Simulation summary

Within M05-2X, NaAgF₆ [R3̄, no. 148] (-1% uniaxial strain along [1-100]) is found to have a calculated band gap of 7.26 eV. Within MS-PBEl, ruthenium (Ru) (-2% uniaxial strain along [1-100]) is found to have a volume of 13.3 Å³/atom. As measured, unstrained Ru (P63/mmc) has a volume of 13.55 Å³/atom (diffraction). Ag2TeI4 [I4/m] (+0.8% biaxial strain in the (100) plane) was studied in MACE-MPA-0 (machine-learned potential), where its lowest optical phonon at the zone centre (negative if imaginary) equals 31.09 cm⁻¹. Within LDA, Ag₂CuAl₉ [P3̄m1, no. 164] is found to have a volume of 15.5 Å³/atom. Hf₃Pt₂ [P3̄m1, no. 164] was studied in rev-vdW-DF2, where its energy of formation equals -0.72 eV/atom. Within r2SCAN, Pt₃S₈ [R3̄, no. 148] (remark: without LO-TO splitting) is found to have a top optical phonon of 485 cm-1. Within r2SCAN, CdHgS2 [C2] (+2.4% biaxial strain in the (010) plane, other dimensions held) (remark: without LO-TO splitting) is found to have a top optical phonon of 327 cm-1. SrCaNiGa [R3m] was studied in MS-B86bl (remark: doubtful: it includes the strain energy of another functional's geometry), where its energy of formation equals -0.27 eV/atom. yttrium oxide (Y₂O₃) [Pbcn, no. 60] was studied in r2SCAN, where its calculated smallest direct gap equals 4.894 eV. As measured, Y2O3 (Ia-3) has an optical gap of 5.61 eV (polycrystal, Tauc analysis of the UV absorption edge). SnSi₄ [C2/m, no. 12] (on the lattice of GeSi4) was studied in r2SCAN, where its mean distance to the nearest neighbour equals 2.321 Å and its mean distance from the Sn site to its 4 nearest neighbours equals 2.499 Å. MgHgZn₃Te₅ [R3m, no. 160] was studied in PBEsol, where its volume equals 30.3 Å³/atom. Within AM05, CaAg₂Te₂ [P3̄m1, no. 164] (remark: without LO-TO splitting) is found to have a top optical phonon of 175 cm-1. Within r2SCAN, Mg₂Cd₂ZnTe₅ [R3m, no. 160] is found to have a hole mass (harmonic mean over directions) of 0.321 m_e. GaIn₃As₄ [P3̄m1, no. 164] (+3% shear strain between [1-100] and [0001]) was studied in r2SCAN, where its energy relative to the unstrained cell equals 1.111 meV/atom and its shear stress equals 0.500 GPa. Within LDA, LaIrAs2 [R-3m] is found to have a density of states within about 0.2 eV of the Fermi level of 0.065 states/eV per atom. WPtAg [P4/nmm, no. 129] was studied in PET-OMat-S (machine-learned potential), where its shear modulus (Hill average) equals 63.39 GPa, its Young's modulus (Hill average) equals 169.4 GPa, its elastic constant C11 equals 338.1 GPa, its elastic constant C12 equals 96.84 GPa, its elastic constant C13 equals 116.0 GPa and its elastic constant C33 equals 232.1 GPa. Within HISS, A15 Mo3Sn [Pm-3n] (+0.8% biaxial strain in the (110) plane) is found to have a calculated band gap of 0.00 eV. Within PBEsol, Sr₂CuAgF₈ [Fmmm, no. 69] (remark: doubtful: two programs disagree under PBEsol) is found to have a largest spin moment on one atom of 0.708 μB and an energy of mixing from SrAgF4 and SrCuF4 in the I4/mcm structure of -2.837 meV/atom. ErTeF [P4/nmm, no. 129] was studied in PBEsol, where its density equals 8.710 g/cm³, its mean distance to the nearest neighbour equals 2.667 Å, its lattice constant a equals 3.975 Å, its lattice constant c equals 7.575 Å and its mean distance from the Te site to its 13 nearest neighbours equals 3.337 Å. Ni₅AuSn₆ [R3̄, no. 148] was studied in r2SCAN, where its lattice constant a equals 6.965 Å, its lattice constant c equals 15.33 Å, its density equals 9.304 g/cm³, its mean distance to the nearest neighbour equals 2.553 Å, its shortest distance from Ni to its first shell of neighbours equals 2.535 Å and its longest distance from Ni to its first shell of neighbours equals 2.742 Å. Cd₈SSe₇ [P3m1, no. 156] was studied in PBEsol, where its energy of formation equals -0.57 eV/atom. Within SCAN, Ir₂Si [Fm3̄m, no. 225] is found to have a volume of 14.3 Å³/atom. Within AM05, Mo₂IrRh [P4/mmm, no. 123] (+2.4% biaxial strain in the (001) plane) is found to have a calculated band gap of 0.00 eV. Within r2SCAN, Hf₃Pb [Cmcm, no. 63] is found to have a lowest optical phonon at the zone centre (negative if imaginary) of 58.76 cm⁻¹.